crystal	symmetry	case	method	remark	result	experiment
Te2W	-	atomically thin sheet	DFT-PBEsol	-	mean in-plane stiffness (2D Young's modulus) 91.05 N/m	-
Hf3N8Ta5	Pmm2, no. 25	-	PET-OMat-S (machine-learned potential)	-	G_VRH 163.8 GPa; Hill-averaged Young's modulus 419.4 GPa; polycrystalline Poisson's ratio ν (Hill average) 0.281; isotropic aggregate V_P 6.069 km/s; v_t (polycrystal) 3.352 km/s; Debye temperature Θ_D from the average sound velocity 499.2 K	-
Mo3S5Te	-	atomically thin sheet, both in-plane lattice constants changed by +2%	DFT-PBEsol	doubtful	VBM depth below vacuum 5.24 eV	-
wurtzite CdS	-	+2.4% biaxial strain in (0001), no Poisson relaxation	DFT (LDA)	-	calculated E_g 0.93 eV	unstrained CdS (P63mc): band gap = 2.4 eV (bulk)
O4SiTi	C2, no. 5	+2% biaxial strain in (001), no Poisson relaxation	MS2	-	calculated E_g 4.06 eV	-
O2Ti	P3_221, no. 154	-	PET-OMAD-S (machine-learned potential)	-	volume 19.6 Å³ per atom	O2Ti (P42/mnm): volume = 10.41 Å³/atom (diffraction)
N2TiZr	P-3m1, no. 164	-	DFT-PBE	-	volume 11.3 Å³ per atom	-
Mg2O4Si	Fd-3m, no. 227	-	DFT-PBE	without LO-TO splitting	highest Γ-point phonon frequency 794 cm-1	highest zone-centre phonon = 834 cm⁻¹ (Raman)
CLiO2	P2_1/c, no. 14	-	DFT-PBEsol	-	reciprocal of the direction-averaged inverse hole effective mass 1.756 mₑ	-
Al2AsSb	R3m, no. 160	-0.75% biaxial strain parallel to (0001)	PBEsol0	-	calculated E_g^dir 1.856 eV	-
BaO6RuSrTi	I-4m2, no. 119	-	DFT-PBEsol	-	net magnetic moment μ 0.20 μB/atom	-
WMoS3Se	P3m1	-4.5% uniaxial strain along [0001], other dimensions held	PBE+D3(BJ)	-	energy relative to the unstrained structure 10.65 meV atom⁻¹; uniaxial stress (tension positive) -4.595 GPa	-